Simulation summary

Within DFT-PBEsol, hexagonal W2NbCN2 (P-6m2) is found to have a heat of formation of -0.70 eV/atom.
Within optB88-vdW, tetragonal B2NP (P-4m2) is found to have a heat of formation of -0.52 eV/atom.
Within PBEsol+D3(BJ), Na2Li (I4/mcm) is found to have a heat of formation of 0.06 eV/atom.
Within SevenNet-l3i5 (machine-learned potential), tetragonal Al3Cu (P4/mmm) is found to have a heat of formation of -0.09 eV/atom.
Within PET-OMat-S (machine-learned potential), trigonal TiMoC2 (P-3m1) is found to have a heat of formation of -0.23 eV/atom.
Within vdW-DF-cx, tetragonal Ru3NbTi2 (P4/mmm) (remark: doubtful: it includes the strain energy of another functional's geometry) is found to have a heat of formation of -0.60 eV/atom.
Within PET-OMAD-S (machine-learned potential), tetragonal Ga2InAs3 (I-4m2) is found to have a heat of formation of -0.26 eV/atom.
Within DFT (r2SCAN), Cu3Au-type SnPt3 is found to have a heat of formation of -0.39 eV/atom. Experiment gives SnPt3 (Pm-3m) a formation enthalpy of -200 kJ/mol (give or take 0.022, at 298 K, by direct calorimetry).
trigonal MoHfN (P3m1) was studied in DFT-PBEsol, where its heat of formation equals -0.89 eV/atom.
Within PET-OMat-S (machine-learned potential), trigonal AlCuAg2 (P3m1) is found to have a heat of formation of -0.02 eV/atom.
cubic PtTiSi (F-43m) was studied in DFT-PBEsol, where its heat of formation equals -0.99 eV/atom.
tetragonal Al2ScN3 (I-4m2) was studied in DFT-PBEsol, where its heat of formation equals -1.49 eV/atom.
Within DFT-PBE, magnesite (magnesium carbonate) (R-3c) is found to have a heat of formation of -1.96 eV/atom. In the lab, it shows a formation enthalpy of -1096 kJ/mol, or -2.272 eV/atom (298 K).
Within PET-OMAD-S (machine-learned potential), AlCu (P4/nmm) is found to have a heat of formation of -0.15 eV/atom. Experiment gives AlCu (C2/m) a formation enthalpy of -9.5 kcal/mol, or -0.206 eV/atom (298 K).
trigonal Al3IrCo2 (P-3m1) was studied in DFT (LDA), where its heat of formation equals -0.74 eV/atom.
cubic YP6 (Pm-3m) was studied in DFT (r2SCAN), where its heat of formation equals 0.97 eV/atom.
Within revTPSS, orthorhombic GaInBP3 (Imm2) (remark: doubtful: it includes the strain energy of another functional's geometry) is found to have a heat of formation of -0.02 eV/atom.
Within DFT (r2SCAN), L10 titanium aluminide is found to have a heat of formation of -0.45 eV/atom. Experimentally, TiAl (P4/mmm) has a formation enthalpy of -72.7 kJ/mol.
Within DFT-PBEsol, MoGeSi (I4mm) is found to have a heat of formation of -0.40 eV/atom.
Within PET-OMat-S+D3(BJ) (machine-learned potential), InAl2SbAs2 (I-4m2) is found to have a heat of formation of -0.19 eV/atom.
cubic ordered ScSb0.25P0.75 (Pm-3m) was studied in LAK (remark: doubtful: it includes the strain energy of another functional's geometry), where its heat of formation equals -1.29 eV/atom.
trigonal SnCuNi (P3m1) was studied in DFT (LDA), where its heat of formation equals 0.34 eV/atom.
Within DFT-PBEsol, defect chalcopyrite Al2HgSe4 (I-4) is found to have a heat of formation of -0.67 eV/atom.
La4PTe3 (Pm-3m) was studied in PET-OMAD-S (machine-learned potential), where its heat of formation equals -1.40 eV/atom.
cubic AlIrAgTi (F-43m) was studied in DFT (LDA), where its heat of formation equals -0.52 eV/atom.
hexagonal ScP2 (P6/mmm) was studied in SCAN, where its heat of formation equals -0.51 eV/atom.
tetragonal RuNbN (P4/nmm) was studied in DFT-PBEsol, where its heat of formation equals -0.69 eV/atom.
W2MoC3 (P-6m2) was studied in DFT-PBEsol, where its heat of formation equals -0.24 eV/atom.
Within DFT-PBEsol, rhombohedral SnP3 (tin triphosphide) (R-3m) is found to have a heat of formation of -0.06 eV/atom.
TiTaCu2 (P-6m2) was studied in DFT-PBEsol, where its heat of formation equals 0.19 eV/atom.
trigonal VTaC2 (P-3m1) was studied in revPBE, where its heat of formation equals -0.26 eV/atom.
cubic InCuAu (F-43m) was studied in DFT-PBE, where its heat of formation equals 0.09 eV/atom.